First-principles data

| compound | symmetry | system | experimental value | theory | result |
|---|---|---|---|---|---|
| Zn3AgCu2 | P4/mmm, No. 123 | - | - | r²SCAN | mean density of states in a window of roughly ±0.2 eV centred on E_F 0.237 states/eV per atom; direction-averaged Drude plasma frequency 9.224 eV; free-carrier plasma energy in the ab plane 9.374 eV; directionally averaged resistivity–mean free path product 7.855 10⁻¹⁶ Ω m²; ab-plane ρ × λ 7.406 10⁻¹⁶ Ω m²; out-of-plane (c-axis) ρλ product 8.939 10⁻¹⁶ Ω m² |
| rock-salt zinc monosulfide | Fm-3m, No. 225 | - | ZnS (8-layer polytype, P63mc): volume 19.71 Å³/atom (diffraction) | GGA-PBEsol | atomic volume 15.8 A^3/atom |
| Al2TeSSe | Cc | on the lattice of Ga2TeSSe | - | SCAN0 | computed minimum direct band gap 4.232 eV |
| Tl2Au2Se3S | Amm2, No. 38 | - | - | HSE | ΔH_f -0.22 eV per atom |
| K2H2Te | C2/c, No. 15 | - | - | PBEsol+SOC | lowest q = 0 optical phonon frequency ν_opt (minus sign if imaginary) -87.19 cm⁻¹ |
| CuIrGa2 | Fm-3m | - | - | DFT-LDA | lowest q = 0 optical phonon frequency ν_opt (minus sign if imaginary) 99.34 cm⁻¹ |
| MgScTi | P3m1, No. 156 | - | - | HSE | Debye temperature Θ_D from the average sound velocity 441.1 K |
| LaGaOSeS | P21/m, No. 11 | - | - | HSE | K_0 78 GPa |